Computed values

DFT-HSE06 predicts that GeSiC₂ [P-4m2] (at a pressure of 2 GPa) has a calculated band gap of 2.31 eV.

OFR2 predicts that Ga₄NAs₃ [Pmm2] has a calculated band gap of 0.00 eV.

Experimentally, unstrained In2Ge2O7 (C2/m) has a band gap of 4.43 eV. DFT-HSE06 gives thortveitite-type In₂Ge₂O₇ [C2/m] (+1.2% shear deformation between [100] and [010]) a calculated band gap of 3.89 eV.

DFT-r2SCAN predicts that CdAt₃ [C2] has a calculated band gap of 1.76 eV.

DFT-HSE06 predicts that BAlAs₂ [Pmm2] (under biaxial strain of -3% in the (001) plane) has a calculated band gap of 0.73 eV.

DFT-HSE06 gives TiSi4C5 [I-4m2] a calculated band gap of 1.79 eV.

DFT-HSE06 predicts that Cu₂ZnSnS₃Se [P1] (uniaxial ε_[010] = +2%, ε_⊥ = 0) has a calculated band gap of 1.14 eV.

When Si (P63/mmc) is measured, the band gap is 1.2 eV (4-layer polytype, optical transmission). HSE12 gives hexagonal diamond Si a calculated band gap of 1.22 eV.

DFT-r2SCAN gives BaAu₂P₂ [P2₁/m] a calculated band gap of 0.00 eV.

DFT-HSE06 predicts that Ge₄S₃SeTe₄ [P3m1] has a calculated band gap of 0.00 eV.

HISS+SOC gives Cd₂Si₂PSb₂As [C2] a calculated band gap of 1.18 eV.

DD-RSH-CAM predicts that Ba2HfSe4 [I4/mmm] (+1.5% biaxial strain in the (001) plane) has a calculated band gap of 1.36 eV.

DFT-HSE06 predicts that Zn₄SeS₂Te [Cm] (uniaxial ε_[100] = +3.6%, ε_⊥ = 0) has a calculated band gap of 1.48 eV.

DFT-PBEsol gives SrLa2Se2F4 [I4/mmm] a calculated band gap of 1.30 eV.

rev-vdW-DF2 predicts that Ag₂HgSiSTe₃ [Cm] has a calculated band gap of 0.38 eV.

DFT-PBEsol gives K₂HOCl [P2₁/m] (-1% [001] uniaxial strain) a calculated band gap of 3.86 eV.